Crystal & Space group & Theory & Result & lab value \\
\hline
Nd4S3Br6 & C2/c & r2SCAN+rVV10 & shear modulus μ 18.3 GPa; Young's modulus of elasticity 49.0 GPa; Poisson's ratio 0.34; mass per unit volume 5.32 g/cm^3; bulk modulus (K) 51.2 GPa; universal anisotropy index A^U 1.7 & density 5.35 g/cm³ (single crystal, measured density) \\
SrRuO3 & P63/mmc & r²SCAN & shear modulus μ 51.7 GPa; Young's modulus of elasticity 137 GPa; Poisson's ratio 0.33; mass per unit volume 6.22 g/cm^3; bulk modulus (K) 133 GPa; universal anisotropy index A^U 0.33 & SrRuO3 (Pnma): shear modulus 60.1 GPa (sound velocities), Young's modulus 161 GPa (sound velocities), Poisson's ratio 0.343 (polycrystal, 97% dense, ultrasonic pulse-echo); SrRuO3 (orthorhombic perovskite, Pnma): bulk modulus 192 GPa (powder, 300 K, high-pressure XRD equation of state); SrRuO3 (orthorhombic, Pnma): density 6.484 g/cm³ \\
Ag1 La2 O6 Pd1 & P$\bar{1}$ & r²SCAN & ratio of bulk to shear moduli (K/G) 3.37; speed of sound (longitudinal) 5.35 km s⁻¹; transverse acoustic velocity 2.47 km s⁻¹; Debye sound velocity v$_D$ 2.78 km s⁻¹; characteristic Debye temperature Θ 348 K; theoretical minimum κ$_L$ 1.0 W m⁻¹ K⁻¹ & - \\
Ag1 Se8 Y5 & F$\bar{4}$3m & r2SCAN+rVV10 & EFG tensor eigenvalue V$_{zz}$ for Ag 0.00 ×10²¹ V/m² & - \\